Calculated properties

MACE-MPA-0 (machine-learned potential) predicts that Zr<sub>2</sub>LaKO<sub>6</sub> in #25 has a B<sub>0</sub> of 131 GPa.

PET-OMAD-S (machine-learned potential) predicts that Sb3GaPAs3 in Pmm2 has a B<sub>0</sub> of 48 GPa.

Stillinger-Weber (force field) predicts that ordered Hg<sub>0.5</sub>Zn<sub>0.5</sub>S in #8 has a B<sub>0</sub> of 78 GPa.

PET-OMat-S (machine-learned potential) gives NbVC<sub>2</sub> in #227 a B<sub>0</sub> of 278 GPa.

PET-OMat-S (machine-learned potential) predicts that FeZnO<sub>2</sub> in #47 (remark: doubtful) has a B<sub>0</sub> of 148 GPa.

EAM (force field) predicts that Co<sub>2</sub>Mo in #227 has a B<sub>0</sub> of 176 GPa.

PBEsol gives ZrCe<sub>2</sub>S<sub>6</sub> in #164 a B<sub>0</sub> of 90 GPa.

LDA gives ordered CaZr<sub>0.5</sub>Ti<sub>0.5</sub>O<sub>2</sub>S in #107 a B<sub>0</sub> of 110 GPa.

PBE predicts that MgO in Fm-3m has a B<sub>0</sub> of 152 GPa. Experimentally, MgO (Fm-3m) has a bulk modulus of 162.2 GPa (periclase, adiabatic, ultrasonic).

PET-MAD-S 1.6 (machine-learned potential) gives Al<sub>2</sub>Zr in #227 a B<sub>0</sub> of 111 GPa.

PBE predicts that In<sub>3</sub>P<sub>2</sub>As in #119 has a B<sub>0</sub> of 55 GPa.

LDA gives ordered Si<sub>0.5</sub>Ge<sub>0.5</sub> in #166 (on the lattice of SiSn) a B<sub>0</sub> of 24 GPa.

EAM (force field) predicts that hcp Ag has a B<sub>0</sub> of 103 GPa. Experiment gives Ag (fcc, Fm-3m) a bulk modulus of 103.6 GPa (298 K).

BLYP predicts that CaF2 in Fm-3m has a B<sub>0</sub> of 73 GPa. Experiment gives it a bulk modulus of 82 GPa (fluorite, Brillouin scattering).

PBEsol gives In<sub>2</sub>Al<sub>2</sub>As<sub>3</sub>Bi in #6 a B<sub>0</sub> of 55 GPa.

Stillinger-Weber (force field) predicts that ordered Cd<sub>0.75</sub>Hg<sub>0.25</sub>S<sub>0.5</sub>Se<sub>0.5</sub> in #6 has a B<sub>0</sub> of 58 GPa.

PET-OMat-S (machine-learned potential) gives SnPdNiAg in #38 a B<sub>0</sub> of 121 GPa.

PET-OMAD-S (machine-learned potential) predicts that PtLiO<sub>6</sub>Cl in #149 has a B<sub>0</sub> of 81 GPa.

SevenNet-l3i5 (machine-learned potential) predicts that RbPF<sub>6</sub> in #148 has a B<sub>0</sub> of 14 GPa.

PET-MAD-S 1.6 (machine-learned potential) predicts that Al<sub>3</sub>LuC<sub>3</sub> in #194 (on the lattice of ScAl3C3) has a B<sub>0</sub> of 177 GPa.

PBEsol gives Co<sub>2</sub>W in #227 a B<sub>0</sub> of 317 GPa.

PBEsol predicts that AlIn<sub>5</sub>N<sub>6</sub> in #156 has a B<sub>0</sub> of 143 GPa.

GFN1-xTB (tight binding) gives SC16 AlAs a B<sub>0</sub> of 67 GPa. In the lab, AlAs (F-43m) shows a bulk modulus of 75.3 GPa.

PET-OMat-S (machine-learned potential) predicts that WSiC<sub>2</sub> in #156 has a B<sub>0</sub> of 219 GPa.